{"formula": "Pt1 Rh1 Si1", "sg": "F-43m", "xc": "DFT-HSE06", "volume per atom [Å3/atom]": 14.6}
{"formula": "Al3 Ni1 Pt1 Rh1", "sg": "P3m1", "case": "biaxial ε_∥ = -1.5%, (0001) plane", "xc": "DFT-PBEsol", "density of states N(E) averaged over approximately E_F ± 0.2 eV [states/eV per atom]": 0.510, "Drude ħω_p (rms average over x, y and z) [eV]": 6.208, "ω_p (basal plane) [eV]": 6.163, "intraband plasma frequency ω_p (E ∥ c) [eV]": 6.296, "ρ_0λ averaged over transport directions [10⁻¹⁶ Ω m²]": 8.762, "in-plane ρ_0 × λ (⊥ c) [10⁻¹⁶ Ω m²]": 8.962}
{"formula": "AgGaSSe", "sg": "I212121", "xc": "DFT (LDA)", "calculated smallest direct gap [eV]": 0.537, "experimental value": "AgGaSSe (alloy, I-42d): band gap 2.33 eV (nanostructure, UV-vis absorption edge extrapolation)"}
{"formula": "Ag1 Bi1 F4", "sg": "I41/amd", "case": "biaxial ε_∥ = +1.6%, (001) plane", "xc": "WC", "calculated smallest direct gap [eV]": 3.136}
{"formula": "GaAl3As4", "sg": "P-43m", "case": "+1.5% biaxial strain in the (001) plane", "xc": "GFN1-xTB (tight binding)", "volume per atom [Å3/atom]": 22.5}
{"formula": "Al3 Cu1 Ni1 Ru1", "sg": "P3m1", "xc": "optPBE-vdW", "formation energy from the elements [eV per atom]": -0.51}
{"formula": "Ag1 F6 Re1", "sg": "R-3", "xc": "DFT (LDA)", "density of states N(E) averaged over approximately E_F ± 0.2 eV [states/eV per atom]": 0.883, "spin polarisation of the electronic states near the Fermi level [%]": 100, "largest atomic spin magnetic moment [μB]": 1.560}
{"formula": "Cd1 S4 Se1 Zn4", "sg": "R3m", "xc": "DFT-HSE06", "calculated band-gap energy [eV]": 1.81}
{"formula": "Ag1 Ni2 Si1", "sg": "I4/mcm", "xc": "DFT-PBEsol", "ab-plane electron-phonon resistivity at 300 K [μΩ cm]": 22.85, "ρ_c (phonon-limited, 300 K) [μΩ cm]": 9.963, "λ_ep": 0.256, "mean free path of electrons at 300 K [nm]": 7.888}
{"formula": "Al3 As2 In3 Sb4", "sg": "P3m1", "case": "in the In3Al3P2Sb4 lattice", "xc": "DFT-r2SCAN", "average nearest-neighbour interatomic distance [angstrom]": 2.617, "mean bond length between the As site and its 4 nearest neighbours [angstrom]": 2.596}
{"formula": "Pd2 Pt1 Ti1", "sg": "Cmcm", "xc": "DFT-r2SCAN", "λ_ep": 0.196, "mean free path of electrons at 300 K [nm]": 20.14}
{"formula": "Mg3 Se1 Te2", "sg": "Immm", "xc": "r2SCAN50", "calculated smallest direct gap [eV]": 3.333}
{"formula": "As1 Sb1 Ta1", "sg": "P1", "xc": "SOGGA", "remark": "doubtful: it includes the strain energy of another functional's geometry", "TaAs2–TaSb2 mixing energy (C2/m endmembers as reference) [meV per atom]": 35.31}
{"formula": "Cu2CdSnSe3Te", "sg": "Cm", "case": "-1% biaxial strain in the (010) plane", "xc": "PET-OMAD-S+D3(BJ) (machine-learned potential)", "remark": "without LO-TO splitting", "highest-frequency Γ mode without LO–TO splitting [cm⁻¹]": 232}
{"formula": "Ge1 Se3 Sn2", "sg": "P3m1", "case": "biaxial ε_∥ = -0.8%, (11-20) plane", "xc": "DFT-r2SCAN", "strain energy E_s [meV per atom]": 0.758, "direction-averaged in-plane stress σ_ip (positive for tension) [GPa]": -0.533}
{"formula": "Mg1 Pb1 Sn2 Te4", "sg": "P2/m", "xc": "SCAN", "volume per atom [Å3/atom]": 31.3}
{"formula": "Co1 Ni1 Ti1 Zn1", "sg": "F222", "xc": "DFT-r2SCAN", "maximum zone-centre phonon frequency ω_max of the modelled cell [cm⁻¹]": 310.6}
{"formula": "Pb3SnO6", "sg": "R-3", "case": "+2% uniaxial strain along [11-20], other dimensions held", "xc": "DFT-r2SCAN", "average nearest-neighbour interatomic distance [angstrom]": 2.186, "shortest Sn–neighbor distance in the first coordination shell [angstrom]": 2.077, "longest Sn bond length in the first coordination shell [angstrom]": 2.086}
{"formula": "Li1 Sc1 Zn1 Zr1", "sg": "P4mm", "xc": "DFT-PBEsol", "elastic constant C13 [GPa]": 48.97, "elastic constant C33 [GPa]": 53.59, "elastic constant C44 [GPa]": 35.05, "Drude ħω_p (rms average over x, y and z) [eV]": 2.218, "ω_p (basal plane) [eV]": 2.054, "intraband plasma frequency ω_p (E ∥ c) [eV]": 2.513}
{"formula": "PtIn2", "sg": "Fm-3m", "xc": "DFT-PBEsol", "remark": "without LO-TO splitting", "highest-frequency Γ mode without LO–TO splitting [cm⁻¹]": 139}
{"formula": "In2 N4 Zn1 Zr1", "sg": "I-4", "xc": "SevenNet-0+D3(BJ) (machine-learned potential)", "bulk elastic modulus [GPa]": 130}
{"formula": "Cd1 Mg2 O3", "sg": "P-3m1", "case": "under 4 GPa pressure", "xc": "DFT-HSE06", "calculated smallest direct gap [eV]": 3.938}
{"formula": "C2 Si1 Ti1", "sg": "R3m", "xc": "DFT-PBEsol", "elastic constant C33 [GPa]": 385.9, "elastic constant C44 [GPa]": 19.02, "isotropic Poisson ratio (VRH)": 0.360}
{"formula": "Bi2 Ca1 Li4", "sg": "R-3m", "case": "in the Li4CaSb2 lattice", "xc": "DFT-PBEsol", "calculated band-gap energy [eV]": 0.36}
{"formula": "Hf1 O8 Ti1 Zr2", "sg": "P-42m", "case": "(100) plane strained biaxially by +1%, remaining dimensions unchanged", "xc": "DFT-PBEsol", "lowest optical phonon frequency at Γ (imaginary shown as negative) [cm⁻¹]": 106.4, "orientationally averaged electronic relative permittivity ε_r,∞": 5.747, "polarization-averaged long-wavelength refractive index": 2.397}
{"formula": "Cs1 K1 Na2 Te2", "sg": "P4mm", "case": "biaxial ε_∥ = +2.4%, (110) plane", "xc": "DFT-r2SCAN", "volume per atom [Å3/atom]": 39.5}
{"formula": "CuScAl4O8", "sg": "R3m", "xc": "DFT-HSE06", "formation energy from the elements [eV per atom]": -2.84}
{"formula": "C7 Si2 Ti3 W2", "sg": "R3m", "xc": "AM05", "remark": "doubtful: it includes the strain energy of another functional's geometry", "formation energy from the elements [eV per atom]": 0.14}
{"formula": "Ni2 Pd1 Se4", "sg": "Cmmm", "xc": "r2SCAN-L", "density of states N(E) averaged over approximately E_F ± 0.4 eV [states/eV per atom]": 0.659}
{"formula": "La2 Na1 O4 S2 Ta1", "sg": "P1", "xc": "DFT-PBEsol", "bulk elastic modulus [GPa]": 65}
{"formula": "Mo2 Ti2 V1", "sg": "R-3m", "xc": "DFT-PBEsol", "elastic constant C33 [GPa]": 278.6, "elastic constant C44 [GPa]": 64.52, "isotropic Poisson ratio (VRH)": 0.367, "polycrystalline longitudinal sound velocity [km/s]": 5.829, "v_t (polycrystal) [km/s]": 2.668, "Θ_D (elastic) [K]": 363.2}
{"formula": "ordered Sc0.25Al0.75N", "sg": "P3m1", "case": "biaxial ε_∥ = -1%, (0001) plane", "xc": "DFT-PBEsol", "volume per atom [Å3/atom]": 11.2}